{"formula": "orthorhombic titanium germanide TiGe", "sg": "Cmcm", "xc": "DFT (r2SCAN)", "calculated bandgap energy [eV]": 0.00}
{"formula": "orthorhombic TeO2", "sg": "Pmc2_1", "xc": "HSE06+D3", "calculated bandgap energy [eV]": 4.39, "experiment": "TeO2 (amorphous): optical gap 3.79 eV (UV optical absorption)"}
{"formula": "chalcopyrite MgSiAs2", "case": "biaxially strained by +1.6% in the (100) plane, cell otherwise fixed", "xc": "hybrid DFT (HSE06)", "calculated bandgap energy [eV]": 1.93, "experiment": "unstrained MgSiAs2 (I-42d): band gap 1.83 eV"}
{"formula": "Nb3Ru", "sg": "Pm-3n", "xc": "HISS", "calculated bandgap energy [eV]": 0.00}
{"formula": "stannite CdCu2SiTe4", "case": "under uniaxial strain of -1% in the [100] direction", "xc": "sX-LDA", "calculated bandgap energy [eV]": 1.27}
{"formula": "tetragonal Cr2La2O3S2", "sg": "I4/mmm", "xc": "hybrid DFT (HSE06)", "remark": "not the ground state; doubtful", "calculated bandgap energy [eV]": 1.15}
{"formula": "trigonal Ru-Pd compound RuPd", "sg": "P-3m1", "xc": "DFT (LDA)", "calculated bandgap energy [eV]": 0.00}
{"formula": "rhombohedral TaAu3SeTe3", "sg": "R3m", "xc": "r²SCAN0", "calculated bandgap energy [eV]": 2.41}